{"formula": "KF", "sg": "Fm-3m", "case": "(110) surface, 5.6 Å film", "xc": "PBE+D3(BJ)", "electron affinity [eV]": 1.1}
{"formula": "NaCl-type lanthanum monoselenide", "xc": "DFT-PBE", "a [Å]": 6.104, "measured": "a = 6.06 Å (rock-salt)"}
{"formula": "ordered W0.5Mo0.5S2", "sg": "No. 8", "case": "2D sheet, 2L", "xc": "DFT-HSE06", "calculated Eg^dir [eV]": 2.270, "measured": "bulk W0.5Mo0.5S2 (alloy, 2H, P63/mmc): smallest direct gap = 1.94 eV (80 K, reflectance spectroscopy)"}
{"formula": "Cd4RbAs3", "sg": "No. 166", "case": "neutral Cd monovacancy (3-fold site), vs. pure elements, 32 atoms/cell", "xc": "DFT-PBE", "remark": "doubtful: it includes the strain energy of another functional's geometry", "formation energy E_f [eV]": 1.6}
{"formula": "PbSn2Cs3I9", "sg": "No. 164", "xc": "DFT (LDA)", "calculated bandgap [eV]": 0.6}
{"formula": "Ti2LiO4", "sg": "No. 44", "case": "H substituting for O (site 3 of 4), on 1 of 20 sublattice sites", "xc": "RPBE", "DOS within ~0.4 eV of EF [states/eV per atom]": 0.259}
{"formula": "TaNbC2", "sg": "P-6m2", "xc": "DFT-r2SCAN", "a [Å]": 3.697, "unit cell dimension c [Å]": 4.430}
{"formula": "thortveitite-type In2Ge2O7", "sg": "C2/m", "xc": "DFT-PBEsol", "calculated Eg^dir [eV]": 1.963, "measured": "band gap = 4.43 eV"}
{"formula": "RhCo", "sg": "R-3m", "case": "(10-10) surface, 4.6 Å film", "xc": "PET-OMat-S (machine-learned potential)", "specific surface energy [J m-2]": 2.2}
{"formula": "WC-type NbN", "sg": "P-6m2", "case": "(11-20) surface, 7.4 Å film", "xc": "DFT-PBE", "specific surface energy [J m-2]": 2.9}
{"formula": "Al2Ga2N2AsP", "sg": "No. 3", "case": "neutral Ga-on-P antisite, cell size N_atoms = 32", "xc": "DFT-PBE", "DOS within ~0.4 eV of EF [states/eV per atom]": 0.149}
{"formula": "fcc copper (111) surface", "case": "slab thickness = 8.4 Å", "xc": "DFT-PBE", "specific surface energy [J m-2]": 1.3, "measured": "Cu (Fm-3m): mean surface energy = 1.725 J/m² (crystal-vapor)"}
{"formula": "BiSb3Se3Te3", "sg": "No. 8", "case": "neutral Sb monovacancy (site 2 of 3), cell size N_atoms = 30", "xc": "rev-vdW-DF2", "average outward displacement of the defect's nearest neighbors [Å]": -0.039, "displacement d_max of the most displaced host atom [Å]": 0.160}
{"formula": "BaNCSCl (010) surface", "sg": "No. 11", "case": "slab thickness = 9.1 Å", "xc": "PBE0@PBE", "calculated Eg^dir [eV]": 6.021}
{"formula": "monoclinic KO3Cl (010) surface", "sg": "No. 11", "case": "slab thickness = 8.4 Å", "xc": "revTPSS", "electron affinity [eV]": 1.1}
{"formula": "ScLuY2O6", "sg": "No. 146", "xc": "DFT-PBE", "compression modulus [GPa]": 147}
{"formula": "tetragonal tungsten silicide", "case": "Re substituting for W, on 1 of 9 sublattice sites", "xc": "DFT-PBE", "remark": "doubtful: it includes the strain energy of another functional's geometry", "substitutional energy [eV]": 0.3}
{"formula": "PtSnS2Se2", "sg": "No. 44", "xc": "DFT-PBEsol", "remark": "doubtful", "average high-frequency dielectric constant": 10.04, "polarization-averaged long-wavelength refractive index": 3.169}
{"formula": "ZnSnMg6O8", "sg": "No. 12", "xc": "DFT-PBE", "Hill shear modulus [GPa]": 75.31, "Young's modulus E in the Hill approximation [GPa]": 191.1, "Hill-averaged Poisson ratio": 0.269}
{"formula": "ordered Ba0.5Sr0.5HfO3", "sg": "No. 65", "case": "neutral native Sr interstitial, cell size N_atoms = 30", "xc": "DFT-r2SCAN", "remark": "doubtful", "total magnetic moment per cell [Bohr magnetons]": 0.222, "largest local spin magnetic moment μ_spin [Bohr magnetons]": 0.035}
{"formula": "WSSe", "case": "neutral W monovacancy in a sheet, vs. pure elements, 36 atoms/cell", "xc": "DFT-r2SCAN", "remark": "doubtful: it includes the strain energy of another functional's geometry", "formation energy E_f [eV]": 6.1}
{"formula": "tetragonal BiOI", "sg": "P4/nmm", "case": "sheet, 2 layers", "xc": "optB88-vdW", "electron affinity [eV]": 4.9}
{"formula": "ordered W0.5Mo0.5N (100) surface", "sg": "No. 58", "case": "slab thickness = 9.8 Å", "xc": "DFT (LDA)", "mean NN distance [Å]": 2.098, "film thickness measured between the outermost atomic centers [Å]": 8.549, "closest atom–atom distance [Å]": 2.061}
{"formula": "ordered Hf0.5Zr0.5Se2", "case": "2D sheet", "xc": "DFT-r2SCAN", "ionization potential (IP) [eV]": 5.8}
{"formula": "SnTi2 (11-20) surface", "sg": "No. 194", "case": "slab thickness = 7.0 Å", "xc": "DFT-PBE", "work function [eV]": 4.0}
{"formula": "GeSe", "sg": "R3m", "xc": "rVV10", "Hill shear modulus [GPa]": 22.24, "Young's modulus E in the Hill approximation [GPa]": 55.74, "elastic tensor component C11 [GPa]": 91.59, "elastic tensor component C12 [GPa]": 26.28, "elastic tensor component C13 [GPa]": 24.52, "elastic tensor component C33 [GPa]": 37.62}
{"formula": "trigonal Se", "sg": "P3121", "case": "under +3% of biaxial strain in the (0001) plane", "xc": "PBE0@PBE", "calculated largest eigenvalue gap in the neighborhood of the Fermi level [eV]": 2.271, "calculated energy of the lowest unoccupied state relative to the highest occupied state [eV]": 2.271, "measured": "unstrained Se (grey (trigonal), P3121): band gap = 1.8 eV"}
{"formula": "Nb2VCN2", "sg": "No. 187", "case": "Bi substituting for vanadium, on 1 of 4 sublattice sites", "xc": "DFT-r2SCAN", "a [Å]": 2.991, "unit cell dimension c [Å]": 8.489, "average nearest-neighbor distance at the 6-coordinate dopant site [Å]": 2.371, "ΔV/V (per-atom volumes) [%]": 6.024}
{"formula": "GeBi2Te4", "case": "As substituting for Te (next to 3 Bi) in a sheet, on 1 of 16 sublattice sites", "xc": "DFT-r2SCAN", "remark": "doubtful", "work function [eV]": 5.1}
{"formula": "In2Ba3O6 (101) surface", "sg": "No. 139", "case": "slab thickness = 12.4 Å", "xc": "rev-vdW-DF2", "electron affinity [eV]": 3.7}
{"formula": "ordered In0.5Ga0.5As0.5Sb0.5 (11-20) surface", "sg": "No. 156", "case": "slab thickness = 8.6 Å", "xc": "vdW-DF-cx", "ionization potential (IP) [eV]": 4.8}
{"formula": "Pd2Eu", "sg": "No. 227", "xc": "DFT-r2SCAN", "largest local spin magnetic moment μ_spin [Bohr magnetons]": 6.539, "measured": "ordered moment = 7 μB (single crystal, for Eu, magnetization)"}